First-principles data

Experimentally, SrCuF4 (I4/mcm) has a volume of 14.16 Å³/atom (diffraction). DFT (r2SCAN) predicts that SrCuF4 (#140) has a volume of 14 Å^3/atom.
PET-OMat-S (machine-learned potential) gives LaYCoNiSe6 (#146) a volume of 21 Å^3/atom.
WC gives SrHfO3 (#167) a volume of 14 Å^3/atom.
r2SCAN+rVV10 gives LiSnAs (#166) a volume of 22 Å^3/atom.